First-principles data

When Ga incorporated on the Ge sublattice (Ga_Ge) in Ti4Co7Ge6 (Im-3m, no. 229) (1 in 12) is calculated with DFT-r2SCAN, the cell parameter a is 7.590 Å, the mean dopant–neighbour distance over the 5 closest atoms is 2.413 Å and the ΔV_atom/V_atom is -0.021 %.
We ran HISS on a (11-20)-oriented MgCdZnSe3 surface (P3m1, no. 156) (8.3 Å film) (remark: doubtful: it includes the strain energy of another functional's geometry) and found that its specific surface energy is 0.39 J/m^2.
We ran DFT (LDA) on a (100)-oriented TiCo4Ge6 surface (I-42m, no. 121) (9.1 Å film) and found that its D(E) averaged from about 0.2 eV below to about 0.2 eV above E_F is 0.860 states/eV per atom, its spin polarisation near the Fermi level is -26.31 % and its largest local spin magnetic moment μ_spin is 1.055 μ_B.
When a (110)-oriented Y2NiIn surface (P4/mmm, no. 123) (7.2 Å film) is calculated with MGGAC, the calculated E_gap is 0.00 eV.
When In8AlGaAs10 (Cm) is calculated with DFT-PBEsol, the formation enthalpy is -0.23 eV/atom.
We ran DFT-HSE06 on Ce incorporated on the Ti sublattice (Ce_Ti) in cubic Laves phase TiCo2 (1 in 8) and found that its D(E) averaged from about 0.4 eV below to about 0.4 eV above E_F is 0.871 states/eV per atom.
When a (010)-oriented Ru2CuAl3 surface (Cmmm, no. 65) (18.7 Å film) is calculated with vdW-DF-cx, the D(E) averaged from about 0.2 eV below to about 0.2 eV above E_F is 0.355 states/eV per atom.
We ran r2SCAN+D3(BJ) on a freestanding sheet of TiSn2TaS8 (P2/m, no. 10) (1 layer) (remark: doubtful) and found that its WF is 5.77 eV.
When FeCoPt3Ni4 (Cm, no. 8) is calculated with DFT (LDA), the D(E) averaged from about 0.4 eV below to about 0.4 eV above E_F is 1.275 states/eV per atom, the spin polarisation near the Fermi level is -35.72 % and the largest local spin magnetic moment μ_spin is 2.763 μ_B.
When a freestanding sheet of In2TeSe (P-3m1, no. 164) (1 layer) is calculated with DFT (LDA), the energy of cleavage is 0.17 J/m^2.
When Ta2N (P-31m) is calculated with N12 (remark: doubtful: it includes the strain energy of another functional's geometry), the formation enthalpy is -0.90 eV/atom. In the lab, it shows a formation enthalpy of -0.9352 eV/atom (298.15 K, combustion bomb calorimetry).
We ran DFT-HSE06 on MoWPt4Si6 (Pm, no. 6) and found that its calculated E_gap is 0.00 eV.
We ran r2SCAN+SOC on a neutral Pd interstitial in PdAu7 (Fm-3m) (32-atom cell) and found that its D(E) averaged from about 0.4 eV below to about 0.4 eV above E_F is 0.306 states/eV per atom.
We ran DFT-r2SCAN on Cu substituting for Fe in FeAl (Pm-3m) (1 in 16) (remark: doubtful) and found that its cell parameter a is 2.893 Å and its ΔV_atom/V_atom is 4.518 %.
We ran DFT (LDA) on HfZrVSe6 (R3, no. 146) and found that its D(E) averaged from about 0.4 eV below to about 0.4 eV above E_F is 0.474 states/eV per atom, its spin polarisation near the Fermi level is 65.73 % and its largest local spin magnetic moment μ_spin is 1.175 μ_B.
When the (110) surface of SrScCuTe3 (Cmcm) (8.0 Å film) is calculated with r2SCAN+rVV10, the specific surface energy is 0.66 J/m^2.
When AgCdInS3 (Cm, no. 8) is calculated with DFT-r2SCAN, the calculated E_gap is 0.59 eV.
We ran DFT-HSE06 on a (10-10)-oriented CoAl5 surface (P-3m1, no. 164) (4.9 Å film) and found that its D(E) averaged from about 0.2 eV below to about 0.2 eV above E_F is 0.333 states/eV per atom and its largest local spin magnetic moment μ_spin is 1.644 μ_B.
When a neutral Mn vacancy in TaMnCo2 (Fm-3m) (32-atom cell, from the pure elements) is calculated with PET-OMat-S (machine-learned potential), the E_form is 2.28 eV.
We ran DFT-r2SCAN on the (100) surface of SrZn2Sn2 (P21/m) (14.0 Å film) and found that its WF is 3.69 eV.
When a neutral vacancy on the Ru sublattice (V_Ru) (next to 3 Hf and 5 Sc) in Sc2HfRu3 (P-3m1, no. 164) (36-atom cell) is calculated with DFT-HSE06, the D(E) averaged from about 0.4 eV below to about 0.4 eV above E_F is 0.436 states/eV per atom.
When a (001)-oriented Ir5Rh4 surface (Immm, no. 71) (5.7 Å film) is calculated with r2SCAN+D3(BJ)-ATM+SOC, the D(E) averaged from about 0.2 eV below to about 0.2 eV above E_F is 1.340 states/eV per atom.
We ran HSEsol on Sn incorporated on the Ga sublattice (Sn_Ga) (next to 1 Ga and 3 Te) in a sheet of Ga2TeS (1 in 18) (remark: doubtful) and found that its E_vac − E_CBM is 3.74 eV.
When Se incorporated on the O sublattice (Se_O) (next to 1 Al) in Ca3Al2O6 (I4/mmm, no. 139) (1 in 30) is calculated with DFT-PBEsol, the energy of substitution is 4.28 eV.